{"formula": "LiSr3OsO6", "sg": "R-3c", "xc": "r2SCAN+rVV10", "calculated density [g cm⁻³]": 6.22, "energy above the lowest-energy combination of other phases [meV per atom]": -71, "cohesive energy [eV per atom]": 5.54}
{"formula": "GeI₂", "sg": "P6₃mc, No. 186", "xc": "hybrid DFT (HSE06)", "computed smallest valence-to-conduction band separation at the same k-point [eV]": 2.62, "experimental value": "GeI2 (P-3m1): band gap 2.59 eV (optical measurement)"}
{"formula": "alpha-GaAsO₄", "sg": "P3₁21, No. 152", "xc": "hybrid DFT (HSE06)", "total magnetic moment per atom [μB per atom]": 0.0}
{"formula": "RbCoO₂", "sg": "I-42d, No. 122", "case": "transition: Néel", "xc": "r2SCAN linear response", "θ_CW (linear response) [K]": -1110, "magnon bandwidth from linear-response theory [meV]": 185, "spin-wave velocity (linear response) [km/s]": 59.6}